As measured, NbO(PO4) (P4/n) has a volume of 11.97 Å³/atom (diffraction). When tetragonal niobyl phosphate (P4/n) is calculated with r²SCAN+rVV10, the cell volume per atom is 11.8 Å³/atom.
When cubic lanthanum dihydride is calculated with phonons alone in PBEsol, at 300 K, the 300 K mean free path of conduction electrons is 10.8 nm.
We ran r²SCAN+rVV10 on tetragonal CaPdN (P4/nmm) and found that its maximum plasma energy ħω_p is 2.35 eV and its plasma frequency anisotropy ωp,max/ωp,mid is 1.1.
We ran r²SCAN on trigonal BaCa2Sb2 (P-3m1) and found that its crystal density is 3.92 g/cm3, its ΔE vs. competing phases is -43 meV/atom and its E_coh is 3.56 eV/atom.